DFT results

Ca₅Au₄Te₃ (calcium gold telluride) (space group P3̄m1); r2SCAN+rVV10; smallest eigenvalue of the plasma frequency tensor 0.25 eV; solar-weighted absorptance of a planar surface 63 %
KBa₄Nb₃S₁₂ (potassium barium niobium sulfide) (space group P1̄); r2SCAN+rVV10; average volume per atom 31.0 Å^3/atom
TiSi2O6 (space group P43212); DFT-HSE06; theoretical direct gap Eg^dir 6.36 eV
Nb₃N₄ (niobium nitride) (space group Amm2); DFT-PBEsol; mass density 7.74 g/cm^3; D(EF) 0.26 per eV per atom
CaCu5-type YCo₅; DFT-r2SCAN; average volume per atom 13.8 Å^3/atom; vs experiment: volume 14.02 Å³/atom (diffraction)
CaAcSnH (calcium actinium tin hydride) (space group P4/nmm); r2SCAN+rVV10; formation energy -0.77 eV/atom
NaLiO₂ (sodium lithium oxide) (space group P6₃/mmc); DFT-r2SCAN; low-frequency dielectric constant 5.8
columbite-type CaNb₂O₆; DFT-r2SCAN; mass density 4.72 g/cm^3; E_hull (compound itself excluded from the hull) -34 meV/atom; E_coh 6.68 eV/atom; vs experiment: density 4.7 g/cm³ (orthorhombic, single crystal, directly measured, not X-ray, direct density measurement)
CsDy₂Cu₃S₅ (cesium dysprosium copper sulfide) (space group Cmc2₁); DFT-r2SCAN; formation energy -1.46 eV/atom
CsCl-type CaPd (space group Pm3̄m), pH: 7; a Pourbaix diagram (r2SCAN, with tabulated energies of ions and oxides); Pourbaix decomposition energy at pH 7 and 1.23 V 3.66 eV/atom; mole fraction of constituent elements other than O and H leached or evolved as gas at 1.23 V, pH 7 50 %; volume ratio of oxygen-containing solid products to the parent phase at pH 7 and 1.23 V 0.6
PtSeS (space group R3m); a learned potential, harmonic, on a structure that the potential relaxed and DFT didn't; minimum optical mode frequency at Γ from a machine-learning force field (MLFF, imaginary modes negative) 218 1/cm; ML-potential frequency of the top Gamma-point phonon excluding the LO shift 331 1/cm; lowest cell-doubling zone-boundary phonon frequency (MLIP, imaginary modes shown as negative) 23 1/cm; most negative phonon frequency (MLIP, 0 if no imaginary modes) 0 1/cm; MLIP maximum phonon frequency 331 1/cm; MLIP-predicted mean phonon wavenumber 212 1/cm
RbTlCl (rubidium thallium chloride) (space group Pmma); r2SCAN+rVV10; formation energy -1.42 eV/atom
As1 Ir1 Te1 (space group P2₁3); DFT-r2SCAN; low-frequency dielectric constant 21.6
B4 S1 Sc3 (space group P6̄m2); DFT-r2SCAN; room-temperature resistivity 16.8 micro-ohm cm
Cu2 Ge4 Se7 Si1 (space group Imm2); DFT-r2SCAN; mass density 5.13 g/cm^3; E_hull (compound itself excluded from the hull) 98 meV/atom; E_coh 3.48 eV/atom
Na₃Li₃Sc₂F₁₂ garnet; r2SCAN, of the electrons alone, at long wavelengths; optical refractive index 1.415; refractive index anisotropy (Δn) 0.000
LaBi₃S₆ (lanthanum bismuth sulfide) (space group P2₁/m); r2SCAN, of the electrons alone, at long wavelengths; refractive index anisotropy (Δn) 0.391; optical refractive index 3.191
BiCl (space group C2/m); DFT-r2SCAN; average volume per atom 33.2 Å^3/atom
SrPbS₂ (strontium lead sulfide) (space group P4/mmm); DFT-r2SCAN; average volume per atom 27.1 Å^3/atom
intermetallic Hg₃Pb (space group Cmmm); DFT-PBEsol; mass density 12.89 g/cm^3; D(EF) 0.43 per eV per atom
LuCuTe₂ (lutetium copper telluride) (space group P2/m); DFT-HSE06; theoretical E_gap 0.76 eV
H2 Na2 O1 (space group Cm); DFT-r2SCAN; magnetization M 0.00 μB per atom
RbCuTe₂ (rubidium copper telluride) (space group P4/nmm); r2SCAN+rVV10; energy width ΔE of the transparent range above the lowest plasmon resonance 0.44 eV; hyperbolic bandwidth 1.91 eV; chroma in the L*a*b* color space 32; perceptual lightness L* 73; a* value -7; colour coordinate b* 31
V₁₃OsSb₂ (vanadium osmium antimonide) (space group Fm3̄); a learned potential, Reuss's bound at 300 K, on a structure that the potential relaxed and DFT didn't; MLIP-predicted bulk modulus (Reuss average) at 300 K 174.7 GPa